First-principles data

r2SCAN predicts that trigonal Cd2BaP2 (P-3m1) has a calculated smallest direct gap of 1.22 eV. Experiment gives it a band gap of 1.46 eV (powder, photoluminescence).

r2SCAN+rVV10 gives monoclinic Sn3ZnCuP5 (P21) a ΔEf of -0.16 eV atom⁻¹.

HSE06 predicts that hexagonal CdO (P63/mmc) has a calculated smallest direct gap of 1.37 eV and a theoretical density of 6.95 g cm⁻³. In experiments on CdO (Fm-3m), the smallest direct gap is 2.29 eV (polycrystal, Burstein-shifted, degenerate n-type, 0.9-1.6e20 electrons per cm3, photocurrent quantum-yield spectra). In experiments on CdO (cubic, Fm-3m), the density is 8150 kg/m³ (298 K).

r2SCAN+rVV10 predicts that MnBr3 (P-1) has an atomic volume of 27.3 Å^3/atom.

r2SCAN predicts that rhombohedral KCs2SbF6 (R3) has an energy above the convex hull of competing phases of 52 meV atom⁻¹.

r2SCAN+rVV10 predicts that tetragonal TiCdCu2Se4 (P-42m) has a ΔEf of -0.62 eV atom⁻¹.

HSE06 predicts that rhombohedral SnCdI4 (R-3m) has a calculated smallest direct gap of 2.57 eV.

r2SCAN predicts that hexagonal SnGaCa (P63/mmc) has a solar-weighted absorptance of a planar surface of 47 %, a −ε1/ε2 at 532 nm of 0.00, a 532 nm reflectivity of 57 %, a luminous transmittance in daylight (10 nm film) of 14 % and a ΔR between polarizations at 532 nm of 3 points.